DFT (LDA) predicts that HfTi3 [Pmmm] has a theoretical VBM–CBM gap of 0.00 eV.
PBE0@PBE predicts that dilithium hexafluorozirconate [#162] (-1% biaxial strain in the (0001) plane) has a theoretical VBM–CBM gap of 10.37 eV.
HSE06@PBE gives BaPb2Zr3O9 [Amm2] a theoretical VBM–CBM gap of 4.51 eV.
In experiments on unstrained Al2S3 (α, P61), the band gap is 4.1 eV (300 K). GW (G0W0 from PBE) gives dialuminum trisulfide [#9] (-4.5% biaxial strain in the (001) plane) a theoretical VBM–CBM gap of 4.00 eV.
Experimentally, unstrained ZrO2 (tetragonal, P42/nmc) has a band gap of 5.8 eV. HSE06@PBE gives tetragonal zirconium(IV) oxide (+2% uniaxial strain along [001]) a theoretical VBM–CBM gap of 6.17 eV.
GFN1-xTB (tight binding) predicts that Ge2C3 [R3m] (-3% biaxial strain in the (0001) plane) has a theoretical VBM–CBM gap of 0.00 eV.
r2SCAN+rVV10 gives Ga3SeS2 [#12] (+1.6% biaxial strain in the (010) plane) a theoretical VBM–CBM gap of 1.64 eV.
PBE+D3(BJ) gives I-aurous bromide [#141] a theoretical VBM–CBM gap of 1.74 eV.
DFT (LDA) predicts that PbSnSSe [#38] (at 4 GPa) has a theoretical VBM–CBM gap of 0.32 eV.
GW (G0W0 from PBE) gives ordered Hf0.5Zr0.5O2 [#119] a theoretical VBM–CBM gap of 5.90 eV.
DFT-r2SCAN gives Ge5S4Se6 [P-3m1] (+3.6% biaxial strain in the (0001) plane, other dimensions held) (remark: doubtful: so small a gap may close between the k-points) a theoretical VBM–CBM gap of 0.10 eV.
HSE06@PBE predicts that ordered Sn0.2Si0.8C [#156] has a theoretical VBM–CBM gap of 1.81 eV.
GW (G0W0 from PBE) gives lithium hexafluoroaurate [#148] a theoretical VBM–CBM gap of 5.46 eV.
optB88-vdW gives a two-dimensional crystal of TiSnS4 a theoretical VBM–CBM gap of 0.00 eV.
r2SCAN+D3(BJ) predicts that H4MgZnO4 [#12] (+1.5% uniaxial strain along [010], other dimensions held) has a theoretical VBM–CBM gap of 3.58 eV.
Measurements on unstrained SnS2 (P-3m1) find a band gap of 2.28 eV (single crystal, 300 K, indirect, XPS and IPES). vdW-DF-cx predicts that 2H-stannic sulfide (-0.5% biaxial strain in the (0001) plane) has a theoretical VBM–CBM gap of 0.95 eV.
As measured, InSb (cubic, F-43m) has a band gap of 0.18 eV (300 K). WC predicts that InSb [Pmmn] has a theoretical VBM–CBM gap of 0.00 eV.
HSE06@PBE predicts that a two-dimensional crystal of dibismuth triselenide has a theoretical VBM–CBM gap of 1.39 eV.
DFT-HSE06 predicts that In5AlSb4As2 [#8] has a theoretical VBM–CBM gap of 0.27 eV.
DFT-r2SCAN gives Co3Pt2Si10 [#139] (-1.5% biaxial strain in the (100) plane, other dimensions held) a theoretical VBM–CBM gap of 0.00 eV.
DFT (LDA) gives Fe6Co6PtNi [#99] a theoretical VBM–CBM gap of 0.00 eV.
Experimentally, unstrained PtGa2 (CaF2 type, Fm-3m) has a band gap of 0 eV (a metal, no gap). r2SCAN+SOC gives fluorite-type PtGa2 [#225] (on the lattice of PtAl2) a theoretical VBM–CBM gap of 0.00 eV.
DFT-PBE predicts that B2AsSb [#160] (-2% uniaxial strain along [0001]) has a theoretical VBM–CBM gap of 0.82 eV.
DFT-HSE06 predicts that InGaAlP3 [#186] has a theoretical VBM–CBM gap of 1.85 eV.
DFT (LDA) gives PbSi7C8 [#156] (at 10 GPa) a theoretical VBM–CBM gap of 0.00 eV.
HSE06@PBE predicts that ordered Cd0.5Zn0.5Te [#160] (-2.25% biaxial strain in the (0001) plane, other dimensions held) has a theoretical VBM–CBM gap of 1.82 eV.
DFT-HSE06 gives ordered Cs0.5Na0.5Cl [#63] a theoretical VBM–CBM gap of 5.98 eV.
DFT-HSE06 gives K3LiGe4 [Pnma] a theoretical VBM–CBM gap of 1.79 eV.
Experimentally, Re (P63/mmc) has a band gap of 0 eV (a metal, no gap). LDA (VWN) gives Re [Fm-3m] a theoretical VBM–CBM gap of 0.00 eV.
DFT-PBE predicts that Fe2PtNi5 [#47] (-1% biaxial strain in the (001) plane) has a theoretical VBM–CBM gap of 0.00 eV.
In experiments on CdSnO3 (R-3), the band gap is 3.07 eV (ilmenite). DFT-PBE gives ilmenite cadmium metastannate [#148] a theoretical VBM–CBM gap of 1.16 eV.
r2SCAN+D4 gives NaCu3O2 [#166] a theoretical VBM–CBM gap of 1.53 eV.